Calculated properties

r²SCAN gives ordered Hf₁.₅Ti₀.₅CrSi₂ [No. 38] (under uniaxial strain of -1% in the [100] direction) a longest distance from Ti to its first shell of neighbours of 2.654 Å and a mean transverse strain of 0.286 %.

r²SCAN gives ULa₂O₆ [No. 164] a density of 7.780 g/cm³, a mean distance to the nearest neighbour of 2.234 Å, a lattice constant a of 3.936 Å, a lattice constant c of 9.731 Å and a mean distance from the La site to its 7 nearest neighbours of 2.489 Å.

MN15 predicts that ordered Mg₀.₂₅Cd₀.₅Hg₀.₂₅S [No. 121] has a computed band gap of 3.45 eV.

GGA-PBEsol predicts that Ti₂Mo₅Co [No. 47] has a density of states within about 0.2 eV of the Fermi level of 0.784 states/eV per atom, a spin polarisation near the Fermi level of 10.60 %, a shear modulus (Hill average) of 90.29 GPa, a Young's modulus (Hill average) of 239.6 GPa, a largest spin moment on one atom of 0.852 μB and a Poisson's ratio (Hill average) of 0.327.

r²SCAN gives ordered Hg₀.₄Zn₀.₆S₀.₂Se₀.₈ [No. 160] (cell parameters taken from Cd₂Zn₃SSe₄) a computed band gap of 0.43 eV.

BLYP gives LiHfPd2 [Fm-3m] an elastic constant C44 of 18.69 GPa and a Poisson's ratio (Hill average) of 0.424.

GW (G₀W₀@HSE06) predicts that Cl [Cmce] (at 1.5 GPa) has a computed band gap of 6.34 eV.

MACE-MPA-0 (machine-learned potential) gives Ti3Mo5 [Cmmm] (remark: without LO-TO splitting) a highest zone-center phonon frequency of 255 cm-1.

evGW0@r2SCAN gives B4P3As [P3m1] (+3.6% shear strain between [11-20] and [1-100]) a computed smallest direct gap of 2.968 eV.

rVV10 gives C₁₆H₄Cl₄P₄ [No. 2] (at 1.5 GPa) a density of 2.041 g/cm³.

r²SCAN gives Hf₆SnBi₂ [No. 174] a density of states within about 0.4 eV of the Fermi level of 0.584 states/eV per atom and an energy relative to the P-62m order with 50% unlike pairs of 33.20 meV/atom.

r2SCAN+D3(BJ) predicts that C₁₈H₁₀Cl₂N₂O₄ [No. 14] (at 3 GPa) has a volume of 8.8 Å³/atom. In the lab, C18H10Cl2N2O4 (P21/c) at ambient pressure shows a volume of 10.73 Å³/atom (300 K, diffraction).

PET-OMat-S+D3(BJ) (machine-learned potential) gives BiAlCl₆ [No. 148] a bulk modulus of 32 GPa.

BEEF-vdW gives LiLa2OsO6 [P21/c] a largest spin moment on one atom of 1.970 μB. Measurements on LiLa2OsO6 (P21/c) find an ordered moment of 1.81 μB (powder, for Os, 3.5 K, neutron diffraction).

r²SCAN predicts that Hf3Fe [Pm-3n] (remark: not the ground state) has a density of 12.56 g/cm³, a mean distance to the nearest neighbour of 2.773 Å, a lattice constant a of 5.387 Å and a mean distance from the Hf site to its 14 nearest neighbours of 3.130 Å.

HISS+SOC predicts that CClN [R3m] has a computed smallest direct gap of 8.402 eV and a hole mass (harmonic mean over directions) of 1.943 m_e.